Simulation summary

AM05 gives the (010) surface of CuBiO₂ [#12] (film thickness 9.0 Å) (remark: doubtful: it includes the strain energy of another functional's geometry) a specific surface energy of 0.43 J/m^2.
r2SCAN+rVV10 predicts that the Fe_Mn defect in MnSe [#119] (sublattice concentration 1/16) has a ΔE_sub of 1.42 eV.
rVV10 gives an atomically thin sheet of MnGeTe₃ [#148] (1-layer) a mean density of states in a window of roughly ±0.2 eV centred on E_F of 0.625 states/eV per atom, a spin polarisation of the electronic states near the Fermi level of 64.42 % and a maximum spin magnetic moment on a single atom of 3.487 μ_B.
HSE12 gives an atomically thin sheet of Hf₂Zr₂S₇Se [#8] (1-layer) (remark: doubtful: the k-mesh, or the interpolation on it, may be too coarse) a calculated energy band gap of 2.17 eV.
HSEsol predicts that the Zr_Ta defect (12-fold site) in Ta₇Cu₆ [#166] (sublattice concentration 1/28) has a mean density of states in a window of roughly ±0.4 eV centred on E_F of 0.541 states/eV per atom.
WC gives the (100) surface of RbK₂PtO₄ [#119] (film thickness 15.8 Å) a work function Φ of 4.30 eV.
r²SCAN gives the Cuᵢ⁰ defect in VSbO₅ [#15] (28-atom supercell, referenced to the pure elements) an E_form of 0.50 eV.
PBEsol gives AgCu₂MnSe₄ [#121] a mean density of states in a window of roughly ±0.4 eV centred on E_F of 0.527 states/eV per atom, a spin polarisation of the electronic states near the Fermi level of 45.38 % and a maximum spin magnetic moment on a single atom of 2.621 μ_B.
HSE06 gives the (110) surface of MgScAu₂ [#225] (film thickness 9.3 Å) a mean density of states in a window of roughly ±0.2 eV centred on E_F of 0.435 states/eV per atom.
OFR2 predicts that SrAgZnSi2 [I-4m2] has a mean density of states in a window of roughly ±0.2 eV centred on E_F of 0.234 states/eV per atom.
r²SCAN predicts that the V_Ru⁰ defect in RuGaF₆ [#148] (32-atom simulation cell) has a calculated maximum gap around the Fermi energy of 0.667 eV and a calculated energy separation between the highest filled and lowest empty states of 0.667 eV.
GW (G0W0@r2SCAN) predicts that a neutral S vacancy in Mo2SSe3 [Pmm2] (48-atom cell) has a calculated maximum gap around the Fermi energy of 0.732 eV and a calculated energy separation between the highest filled and lowest empty states of 0.732 eV.
r²SCAN gives quaternary Heusler MnRhCoSn [F-43m] a magnetic moment per atom of 1.29 μB/atom. In the lab, it shows a saturation moment per atom of 1.208 μB (5 K, SQUID magnetometry).
SevenNet-l3i5+D3(BJ) (machine-learned potential) predicts that MgSi2O5 [Cmcm] has a VRH shear modulus G of 81.52 GPa, a modulus of elasticity (Hill average) of 206.0 GPa, an isotropic Poisson ratio (VRH) of 0.264, a longitudinal sound velocity v_l (polycrystalline) of 8.533 km/s, a transverse elastic wave velocity in the polycrystal of 4.835 km/s and a θ_D^el of 754.4 K.
PBEsol predicts that the (110) surface of BaHfSe₃ [#63] (film thickness 10.0 Å) has a specific surface energy of 0.34 J/m^2.
WC predicts that the (11-20) surface of AlBNP [P3m1] (6.3 Å film) has an ionisation energy of 5.32 eV.
PBEsol gives the Cu_Sc⁰ defect (14-fold site) in Sc₄Rh₃Cu [#123] (32-atom simulation cell) a mean density of states in a window of roughly ±0.4 eV centred on E_F of 0.501 states/eV per atom.
PET-MAD-S 1.6 (machine-learned potential) gives the (10-10) surface of Y3Pd2Zn [P-3m1] (4.3 Å film) a specific surface energy of 1.20 J/m^2.
r2SCAN+SOC predicts that the (0001) surface of AuAl [#193] (film thickness 4.8 Å) has a specific surface energy of 1.01 J/m^2.
r²SCAN predicts that the (100) surface of NbCo5 [Cmmm] (7.1 Å film) has a calculated energy band gap of 0.00 eV.
PBEsol gives the (100) surface of Ba2Sr6Ca [C2/m] (18.7 Å film) a work function Φ of 2.50 eV.
HISS+SOC gives the (100) surface of LaAgOSe [P4/nmm] (10.2 Å film) a CBM depth below vacuum of 2.40 eV.
PBEsol predicts that a neutral Zn-on-Au antisite (4-fold site) in La2RhAu3Zn4 [P-4m2] (30-atom cell, from the pure elements) has an E_form of 0.48 eV.
PBEsol gives the (101̄0) surface of Fe₂PtNi [#166] (film thickness 5.3 Å) a mean NN distance of 2.443 angstrom, a z_max − z_min of the slab's atomic positions of 4.663 angstrom and a smallest interatomic separation of 2.359 angstrom.